Computed values

Formula, Symmetry, Case, expt., Functional, Remark, Result
GaAlNAs(11-20) slab, "P3m1, trigonal", 7.1 Å slab, -, RPBE, -, VBM depth below vacuum 4.89 eV
InTe, I4/mcm, "(101) surface, 5.4 Å film", "bulk InTe (tetragonal TlSe-type, I4/mcm): band gap 0.4 eV (77 K, scanning tunnelling spectroscopy)", GGA-PBEsol, -, calculated bandgap energy 0.51 eV
CuInPI, "I212121, orthorhombic", -, -, GGA-PBE, -, unit cell dimension a 5.870 Å; cell parameter along the b axis 6.112 Å; lattice parameter c 12.53 Å
NiCu2(001) slab, "I4/mmm, tetragonal", 10.6 Å slab, -, GGA-PBE, doubtful, density of electronic states g(E) within roughly 0.2 eV on either side of the Fermi level 0.683 states/eV per atom
LaLuO3, Imma, -, -, GGA-PBEsol, -, average volume per atom 14.5 Å³ per atom
H4SnN2F2, "C2/m, monoclinic", "ultrathin sheet, 2 monolayers", -, r2SCAN+D3(BJ), -, VBM depth below vacuum 6.20 eV
Pd4SeS7, R3, -, -, r²SCAN, doubtful: it includes the strain energy of another functional's geometry, enthalpy of mixing ΔH_mix from the Pa-3 end members PdSe2 and PdS2 8.551 meV/atom
InAlPAs(11-20) slab, "R3m, rhombohedral", 4.1 Å slab, -, GGA-PBE, -, calculated bandgap energy 1.95 eV